At the AM05 level, PbGeAs₂O₈ (space group C2/m) (on the lattice of BaGeAs2O8) shows a theoretical minimum direct band gap of 3.069 eV.
At the r²SCAN+D3(BJ) level, C₂H₄O₂SSe (space group Pc) (-2% uniaxial strain along [010]) shows a volume of 11.4 Å³/atom. Measurements on unstrained C2H4O2SSe (Pc) find a volume of 11.87 Å³/atom (173 K, diffraction).
At the r²SCAN level, K2PdHg2Cl8 (space group C2/m) (remark: doubtful) shows an effective mass of electrons of 1.68 m_0.
According to SCAN, IrCsS₂ (space group P6₃/mmc) has a hole eff. mass (directional harmonic avg.) of 0.805 m_0.
At the PET-OMAD-S (machine-learned potential) level, Sc₈Si₂N₂Se₃S (space group C2/m) shows a bulk modulus B0 of 101 GPa.
At the MACE-MPA-0 (machine-learned potential) level, MgVCo4Ga2 (space group P4/mmm) shows a bulk modulus B0 of 165 GPa.
At the r²SCAN+D3(BJ)-ATM level, C10H8As3O6Ta (space group C2) (remark: doubtful) shows a hole eff. mass (directional harmonic avg.) of 5.300 m_0.
At the MACE-MPA-0 (machine-learned potential) level, PtTlAsO₆ (space group P312) shows a volume of 12.4 Å³/atom.